{"formula": "LaGaO₃", "sg": "Imma, #74", "case": "biaxial ε∥ = -0.8%, (010) plane", "xc": "PET-MAD-S 1.6 (machine-learned potential)", "mean atomic volume [Å³ per atom]": 11.7, "experimental value": "unstrained LaGaO3 (Pnma): volume = 11.74 Å³/atom (diffraction)"}
{"formula": "GaAlN₂", "sg": "P3m1, #156", "case": "biaxial ε∥ = +3%, (0001) plane", "xc": "PET-OMat-S (machine-learned potential)", "mean atomic volume [Å³ per atom]": 11.7}
{"formula": "HfZrN", "sg": "Cmmm, #65", "case": "+2% [010] uniaxial strain", "xc": "r2SCAN+SOC", "mean atomic volume [Å³ per atom]": 15.9}
{"formula": "rock-salt KBr", "sg": "Fm-3m", "xc": "DFT-LDA", "mean atomic volume [Å³ per atom]": 32.1, "experimental value": "volume = 35.69 Å³/atom (diffraction)"}
{"formula": "MgGe₃Zn₂O₆", "sg": "P3m1, #156", "xc": "DFT (PBE)", "mean atomic volume [Å³ per atom]": 15.7}
{"formula": "rock-salt ScSb", "case": "-1% [001] uniaxial strain", "xc": "SevenNet-0 (machine-learned potential)", "mean atomic volume [Å³ per atom]": 25.7, "experimental value": "unstrained ScSb (Fm-3m): volume = 25.14 Å³/atom (diffraction)"}
{"formula": "Zr₄PtZn", "sg": "C2/m, #12", "xc": "DFT (PBEsol)", "mean atomic volume [Å³ per atom]": 19.6}
{"formula": "HfTaNb₄N₆", "sg": "Pm, #6", "xc": "r2SCAN meta-GGA", "mean atomic volume [Å³ per atom]": 10.8}
{"formula": "ZnCd₃Te₄", "sg": "P4̄3m, #215", "xc": "DFT-LDA", "mean atomic volume [Å³ per atom]": 31.5}
{"formula": "RuNi₂", "sg": "Amm2, #38", "xc": "DFT-LDA", "mean atomic volume [Å³ per atom]": 11.2}
{"formula": "MgSnO₃", "sg": "R3m, #160", "xc": "optB88-vdW", "mean atomic volume [Å³ per atom]": 13.9}
{"formula": "L12 LaPb₃", "sg": "Pm3̄m, #221", "xc": "r2SCAN meta-GGA", "mean atomic volume [Å³ per atom]": 30.2, "experimental value": "volume = 30.16 Å³/atom (diffraction)"}
{"formula": "SbVS4", "sg": "P-6m2", "xc": "PBE+D3(BJ)", "mean atomic volume [Å³ per atom]": 19.2}
{"formula": "α-Sn", "case": "+1.6% [001] uniaxial strain", "xc": "DFT (PBEsol)", "mean atomic volume [Å³ per atom]": 35.0, "experimental value": "unstrained Sn (Fd-3m): volume = 34.19 Å³/atom (diffraction)"}
{"formula": "GaAlNSb", "sg": "Pmm2", "xc": "DFT (PBE)", "mean atomic volume [Å³ per atom]": 19.1}
{"formula": "LiNiSn₂", "sg": "P3̄m1, #164", "xc": "MACE-MPA-0 (machine-learned potential)", "mean atomic volume [Å³ per atom]": 20.5}